Computed values

| compound | space group | system | method | remark | result | experimental value |
|---|---|---|---|---|---|---|
| MgZnO2 | P3m1 | neutral Mg vacancy (site 1 of 3), 36-atom cell, from the pure elements | optB88-vdW | doubtful: it includes the strain energy of another functional's geometry | ΔE_f 9.12 eV | - |
| Pt3Te2Se2S2 | P1, no. 1 | - | PET-OMat-S (machine-learned potential) | - | Hill shear modulus 28.16 GPa; Hill Young's modulus E_H 68.61 GPa; largest normal-mode wavenumber at the simulation cell's Brillouin-zone center 265.6 cm⁻¹; ν_VRH 0.218; isotropic aggregate V_P 2.974 km s⁻¹; polycrystalline transverse sound velocity 1.786 km s⁻¹ | - |
| willemite-II Si3N4 | I-43d | neutral H interstitial, 28-atom cell, Si-rich | r2SCAN | - | ΔE_f 3.78 eV | - |
| InGaAsSb | Pmm2 | (010) surface, 11.0 Å film | LDA | doubtful: it includes the strain energy of another functional's geometry | surface energy σ 0.58 J m⁻² | - |
| HfSnSi2O8 | I-4m2, no. 119 | Al(Si) (site 2 of 2), 1 in 6 | PBEsol | doubtful | substitution energy E_sub 2.85 eV | - |
| TiSi2O6 | C222, no. 21 | V(O) (q = 0) (next to 2 Si), 36-atom cell, from the pure elements | r2SCAN | doubtful: it includes the strain energy of another functional's geometry | ΔE_f 5.97 eV | - |
| WMoS2Se2 | Pm, no. 6 | vanadium incorporated on the Mo sublattice (site 2 of 2), 1 in 4 | r2SCAN+D3(BJ) | doubtful: the moment doesn't fit the electron count, so bands are partly filled on this k-mesh | calculated maximum gap around the Fermi energy 0.557 eV; calculated ε(lowest unoccupied) − ε(highest occupied) 0.000 eV | WMoS2Se2 (alloy, P63/mmc): optical gap 1.74 eV (nanostructure, UV-Vis absorbance) |
| HgMg3S2Te2 | P3m1 | (11-20) surface, 4.3 Å film | WC | - | E_vac − E_VBM 5.93 eV | - |
| ordered Ge0.5Si2.5N4 | Pm, no. 6 | Ge(Si) (q = 0) (site 2 of 5), 28-atom cell | LDA | - | mean outward displacement of first-shell atoms from the defect site 0.074 Å; maximum atomic displacement in the host lattice 0.085 Å | - |
| SiGeO4 | Pnc2 | - | SevenNet-0+D3(BJ) (machine-learned potential) | - | energy relative to the composition-weighted average of GeO2 and SiO2 in their Pbcn forms 23.43 meV atom⁻¹ | - |
| PtTe | R-3m, no. 166 | 2D form, 1 layer | r2SCAN+rVV10 | - | cleavage energy E_cl 0.66 J m⁻² | - |
| cubic GaN | - | - | PBEsol | - | heat of formation -0.62 eV atom⁻¹ | GaN (P63mc): formation enthalpy -37.7 kcal/mol (N2 equilibrium pressure) |
| ordered LiCl0.75Br0.25 | Cmmm, no. 65 | Te(Cl) (site 2 of 2), 1 in 12 | PBE | - | substitution energy E_sub 3.92 eV | - |
| In2GaAlSb2As2 | Pmm2 | - | LDA | - | volume 27.8 Å³ per atom | - |
| TiO2-II | - | (001)-oriented surface, 4.9 Å film | PBEsol | - | mean NN distance 1.802 Å; vertical distance between the film's topmost and bottommost nuclei 3.977 Å; separation of the closest pair of atoms 1.796 Å | - |
| Ba2ZrTiO6 | Fm-3m | neutral Ti vacancy, 40-atom cell | PBEsol | doubtful: the moment doesn't fit the electron count, so bands are partly filled on this k-mesh | total magnetic moment per cell 3.333 μB; max. atomic spin moment m_s 0.405 μB | - |